First-principles data

Calculations on ordered FeSn0.5Ge0.5 (space group P4/mmm) with vdW-DF3-opt1 (remark: without LO-TO splitting) yield a highest zone-center phonon frequency of 292 cm-1. With LDA, we obtain for Ga2Tl2STe3 (space group P3m1) a lowest optical phonon at the zone centre (negative if imaginary) of 17.46 cm⁻¹. With HSE06, we obtain for YSn2N3 (space group P-3m1) a formation energy of -0.02 eV/atom. With r2SCAN, we obtain for In2Ga3P3Te3 (space group Pmm2) a calculated band gap of 0.00 eV. With HSE06, we obtain for B3 beryllium telluride (-0.75% uniaxial strain along [110]) a calculated band gap of 2.60 eV. When unstrained BeTe (F-43m) is measured, the band gap is 2.8 eV. Calculations on CuAu-I Ga0.5Al0.5As (-1.5% biaxial strain in the (100) plane) with PBEsol (remark: without LO-TO splitting) yield a highest zone-center phonon frequency of 374 cm-1. With SevenNet-l3i5 (machine-learned potential), we obtain for Pb2SrCs2Se4 (space group C2/m) (remark: without LO-TO splitting) a highest zone-center phonon frequency of 173 cm-1. Calculations on InNb2B2 (space group Cmmm) with HSE06 yield a bulk modulus of 163 GPa. Calculations on WNb2ZrS8 (space group P3m1) with rVV10 yield a volume of 20.4 Å³/atom. With WC, we obtain for CaAgGaAl2 (space group I4mm) a formation energy of -0.38 eV/atom. With EAM (force field), we obtain for Cu3Co (space group R-3m) a bulk modulus of 134 GPa. With HSE06+D3, we obtain for NO2 (space group P-1) a lowest optical phonon at the zone centre (negative if imaginary) of 63.48 cm⁻¹. With r2SCAN+rVV10, we obtain for AlInNi2Pt2Ti2 (space group P-4m2) a density of states within about 0.2 eV of the Fermi level of 0.751 states/eV per atom. Calculations on Zn2Ti3Ge (space group P4/mmm) with SOGGA yield a formation energy of -0.32 eV/atom. With vdW-DF2, we obtain for Mg5S3Se2 (space group Cm) a mean electron effective mass of 0.23 m_e. With r2SCAN, we obtain for SnPd2Ca (space group R-3m) a formation energy of -0.73 eV/atom. Calculations on PtCu2Ag (space group I-4m2) with PBEsol yield a calculated band gap of 0.00 eV. Calculations on In2CdSiP4 (space group I-42m) with PBEsol (remark: doubtful) yield a static dielectric constant of 14.0. Calculations on InTi4N2S (space group P-6m2) with PBEsol yield a bulk modulus of 170 GPa. With PBEsol, we obtain for Ir5Sr (space group P6/mmm) (remark: doubtful) a resistivity times mean free path, ρλ (in the basal plane) of 8.579 10⁻¹⁶ Ω m². Calculations on InBiAu (space group F-43m) with BEEF-vdW yield a lowest optical phonon at the zone centre (negative if imaginary) of 68.93 cm⁻¹. With PET-OMat-S (machine-learned potential), we obtain for GaRuGe (space group F-43m) a volume of 17.2 Å³/atom. With evGW0@r2SCAN, we obtain for Rb2ZrCl6 (space group P-3m1) a calculated smallest direct gap of 6.734 eV. With MACE-MPA-0+D3(BJ) (machine-learned potential), we obtain for PbSr3S (space group Pm-3m) a volume of 35.4 Å³/atom. Calculations on LuY2LaO6 (space group P3m1) (-1.5% biaxial strain in the (0001) plane) with r2SCAN yield a volume of 13.9 Å³/atom. With r2SCAN, we obtain for ZrSi2 (zirconium disilicide) (space group Cmmm) a volume of 17.0 Å³/atom. Experiment gives ZrSi2 (Cmcm) a volume of 16.79 Å³/atom (diffraction). With r2SCAN, we obtain for PbSbO2I (space group I4mm) a formation energy of -1.24 eV/atom. With WC, we obtain for GaMn2B6 (space group R-3m) a formation energy of 0.06 eV/atom. Calculations on Al2PBi (space group I-42d) with PET-OMat-S (machine-learned potential) yield a lowest optical phonon at the zone centre (negative if imaginary) of 60.77 cm⁻¹. With EAM (force field), we obtain for Pd5AuAg2 (space group P2/m) a volume of 15.5 Å³/atom. Calculations on hexagonal perovskite barium nickelate (-3% uniaxial strain along [0001]) with PBEsol (remark: without LO-TO splitting) yield a highest zone-center phonon frequency of 671 cm-1. Calculations on AgNiY (space group Cmcm) with PET-OMat-S (machine-learned potential) yield a formation energy of -0.33 eV/atom.